DFT results

| formula | symmetry | system | theory | result | measured |
|---|---|---|---|---|---|
| LiNbO3 | C2/m | -0.8% uniaxial strain along [010] | HSE06@PBE | calculated smallest direct gap 5.658 eV | unstrained LiNbO3 (R3c): smallest direct gap = 3.9 eV (single crystal, 298 K, direct transition) |
| Sn6SSe2Te3 | C2/m | - | PBEsol | volume 28.1 Å³ per atom | - |
| monoclinic Al4Zn3Mg3N8 | C2, No. 5 | ε = +3% along [010], all other strain components zero | PBEsol | mean electron mass 0.21 electron masses | - |
| trigonal W4S5Se3 | P3m1, No. 156 | -1% biaxial strain parallel to (0001) | PBE+D3(BJ) | lattice constant a 3.168 Å; lattice constant c 24.85 Å; density 8.704 g/cm³; mean distance to the nearest neighbour 2.435 Å; shortest distance from W to its first shell of neighbours 2.403 Å; longest distance from W to its first shell of neighbours 2.524 Å | - |
| trigonal Ni2SeTe | P-3m1, No. 164 | - | PET-OMat-S (machine-learned potential) | energy of formation -0.19 eV per atom | - |
| ilmenite-type cadmium titanate | - | - | PET-OMAD-S+D3(BJ) (machine-learned potential) | volume 11.5 Å³ per atom | volume = 11.85 Å³/atom (diffraction) |
| orthorhombic SnGeO4 | Cmmm, No. 65 | - | PBE | elastic Debye temperature 569.9 K | - |
| trigonal Ti3Se2Te4 | P3m1, No. 156 | ε = +4.5% along [11-20], all other strain components zero | PBE+D3(BJ) | density of states within about 0.2 eV of the Fermi level 0.440 states/eV per atom; energy relative to the unstrained cell 12.81 meV/atom; uniaxial stress, positive in tension 3.899 GPa | - |
| orthorhombic Al2GaInSb4 | Pmm2, No. 25 | - | GW (G0W0@PBE) | calculated smallest direct gap 1.137 eV | - |
| monoclinic Mo2VZr | P2/m, No. 10 | - | PBE | density of states within about 0.2 eV of the Fermi level 1.120 states/eV per atom; mean Fermi velocity 3.943 10⁵ m/s | - |
| cubic SiSn | Fm-3m, No. 225 | - | PBEsol | energy of formation 0.27 eV per atom | - |
| rhombohedral Cd5S3Se2 | R3m, No. 160 | uniaxial [0001] strain of +0.75% | PBE+D4 | hole mass (harmonic mean over directions) 0.270 m_e; energy relative to the unstrained cell 0.270 meV/atom; uniaxial stress, positive in tension 0.458 GPa | - |
| 3R-tungsten disulfide | - | -3.6% biaxial strain parallel to (0001) | PBE+D3(BJ) | calculated band gap 1.02 eV | unstrained WS2 (3R, R3m): optical gap = 2.07 eV |
| monoclinic Al2Ga3InN6 | Cm, No. 8 | uniaxial [010] strain of -1% | PBE | mean electron mass 0.19 electron masses | - |
| tetragonal InBSb2 | P-4m2, No. 115 | -2% biaxial strain parallel to (001) | PBE | volume 25.8 Å³ per atom | - |
| Tl6AsSbO6 | Cm | at 2 GPa | PBE | volume 20.8 Å³ per atom | - |